DFT results

We ran MS2 on ZrCo₆Ge₃Si₃ (P6̄m2, hexagonal) and found that its N(E) within ~0.4 eV of EF is 0.471 states/eV per atom.
We ran DFT (r2SCAN) on NbMoCu₆ (P6̄m2, hexagonal) (under 8 GPa) and found that its N(E) within ~0.2 eV of EF is 0.810 states/eV per atom.
When Pt₅TlSi (P4/mmm, tetragonal) (ε_biax = +0.75% in the (001) plane) is calculated with DFT-PBEsol, the lattice strain perpendicular to the (001) planes is -0.819 %.
When TiPtSe2Te2 (P3m1) (+0.75% biaxial strain in the (0001) plane) is calculated with PBE+D3(BJ), the computed bandgap is 0.0 eV.
When Ba₃Ca (Pm3̄m, cubic) is calculated with DFT (r2SCAN) (remark: doubtful), the N(E) within ~0.2 eV of EF is 1.643 states/eV per atom and the ⟨vF⟩ is 1.909 10⁵ m/s.
We ran DFT-PBE on Ga₂InBi₃ (P3̄m1, trigonal) and found that its volume is 28 Å³/atom.
When Sb₅AlP₆ (Pm, monoclinic) is calculated with WC (remark: doubtful: it includes the strain energy of another functional's geometry), the ΔHf is 0.0 eV/atom.
When L12 ScPt3 (Pm-3m) is calculated with PET-OMat-S (machine-learned potential), the longitudinal sound velocity vl (polycrystalline) is 4.324 km/s, the aggregate shear-wave velocity VS is 2.243 km/s and the Debye temperature ΘD from the average sound velocity is 296.4 K.
We ran DFT-PBEsol on Zr₃HfO₈ (Pmm2, orthorhombic) (-0.75% uniaxial strain parallel to [100]) and found that its lattice parameter a is 3.552 Å, its unit-cell parameter b is 7.187 Å, its lattice parameter c is 5.168 Å, its ρ is 7.302 g/cm^3, its average nearest-neighbour interatomic distance is 2.067 Å and its shortest Hf nearest-neighbour distance is 2.056 Å.
When an ultrathin sheet of SnGeSb₄Te₈ (both in-plane lattice constants changed by +1%) is calculated with hybrid DFT (HSE06), the ionization energy is 4.9 eV.
We ran DFT-PBEsol on RuMo (P6̄m2, hexagonal) (lattice parameters set to RuIr values) and found that its average nearest-neighbour interatomic distance is 2.664 Å and its mean Mo-site bond distance (CN = 12) is 2.684 Å.
When rock-salt YN (Fm-3m) is calculated with r2SCAN+rVV10, the volume is 15 Å³/atom. As measured, it has a volume of 14.50 Å³/atom (diffraction).
We ran rSCAN on PC2N (P2221) and found that its N(E) within ~0.2 eV of EF is 0.047 states/eV per atom.
When Zn3SSe2 (I-4m2) is calculated with SevenNet-0 (machine-learned potential), the VRH shear modulus G is 24.52 GPa, the Hill Young's modulus EH is 65.05 GPa, the c11 is 102.1 GPa, the c12 is 33.42 GPa, the c13 is 52.46 GPa and the c33 is 80.90 GPa.
We ran PBE+D3(BJ) on Ga₄TeSe₂S (P3m1, trigonal) (biaxially strained by -4.5% in the (0001) plane, cell otherwise fixed) and found that its average nearest-neighbour interatomic distance is 2.435 Å, its shortest Te nearest-neighbour distance is 2.573 Å and its longest Te–neighbour distance in the first coordination sphere is 2.573 Å.
We ran DFT-PBE on Mn3HgS3Se (Pm) and found that its hole conductivity effective mass (directional harmonic mean) is 0.329 mₑ and its maximum atom-resolved spin moment is 4.593 Bohr magnetons.
When B2NP (P-6m2) is calculated with SevenNet-l3i5+D3(BJ) (machine-learned potential) (remark: doubtful: it relaxed to a cell whose proportions differ from the given one's by over 8%), the bulk elastic modulus is 91 GPa.
We ran hybrid DFT (HSE06) on Al6PAs2Sb3 (Pm) and found that its computed direct band gap is 1.221 eV.
When wurtzite AlAs (P6₃mc, hexagonal) is calculated with r2SCAN+D3(BJ)-ATM (remark: without LO-TO splitting), the maximum zone-center phonon frequency (no LO-TO splitting) is 369 cm-1. In experiments on AlAs (zinc blende, F-43m), the highest zone-centre phonon is 363 cm⁻¹ (Raman).
We ran GFN1-xTB (tight binding) on Ga3AlP4 (Cm) (+2% biaxial strain in the (010) plane, other dimensions held) and found that its strain energy is 8.814 meV per atom and its avg. in-plane stress (+ = tension) is 3.042 GPa.
We ran PET-OMat-S (machine-learned potential) on Ge₅SiN₈ (I4̄, tetragonal) and found that its c44 is 150.6 GPa, its VRH Poisson's ratio is 0.265, its empirical-model Hv is 16.27 GPa, its longitudinal sound velocity vl (polycrystalline) is 7.987 km/s, its aggregate shear-wave velocity VS is 4.519 km/s and its Debye temperature ΘD from the average sound velocity is 666.5 K.
We ran DFT-PBEsol on In₂GaAsSb₂ (Pmn2₁, orthorhombic) (-1.2% uniaxial strain parallel to [100]) and found that its strain energy is 1.014 meV per atom and its uniaxial stress σ (positive in tension) is -0.856 GPa.
We ran PET-OMat-S (machine-learned potential) on FeNi (Pm3̄m, cubic) and found that its volume is 11 Å³/atom. As measured, FeNi (P4/mmm) has a volume of 11.49 Å³/atom (diffraction).
We ran SevenNet-l3i5 (machine-learned potential) on MgCd₂Se₃ (P3m1, trigonal) (P3m1 chemical order, 17% hetero-pairs) and found that its energy per atom referenced to the P3m1-ordered phase with 33% unlike pairs is -1.188 meV per atom.
We ran DFT-PBE on V₂O₅ (I4/mmm, tetragonal) (lattice parameters set to Ta₂O₅ values) and found that its average nearest-neighbour interatomic distance is 1.921 Å and its mean V-site bond distance (CN = 5) is 1.932 Å.
We ran TPSS on GeSb₂Se₂Te₂ (I4̄m2, tetragonal) (remark: doubtful: it includes the strain energy of another functional's geometry) and found that its ΔHf is -0.1 eV/atom.
We ran DFT (LDA) on TaNbN2 (Pmm2) and found that its N(E) within ~0.4 eV of EF is 0.098 states/eV per atom.
We ran hybrid DFT (HSE06) on AuVO₂ (R3̄m, rhombohedral) (FM state) and found that its maximum atom-resolved spin moment is 0.868 Bohr magnetons.
When W2Mo2S7Se (P3m1) (-1.5% biaxial strain in the (0001) plane, other dimensions held) is calculated with GFN1-xTB (tight binding), the hole conductivity effective mass (directional harmonic mean) is 0.844 mₑ, the strain energy is 5.341 meV per atom and the avg. in-plane stress (+ = tension) is -3.371 GPa.
We ran PET-OMat-S (machine-learned potential) on WSnC₂ (P3m1, trigonal) and found that its ΔHf is 0.8 eV/atom.
When Sn3Ge5 (Pmm2) is calculated with DFT (r2SCAN), the volume is 27 Å³/atom.
When 8H-SiC (ε_biax = +0.8% in the (0001) plane) is calculated with Tersoff (force field), the volume is 10 Å³/atom. When unstrained SiC (8-layer polytype, P63mc) is measured, the volume is 10.34 Å³/atom (diffraction).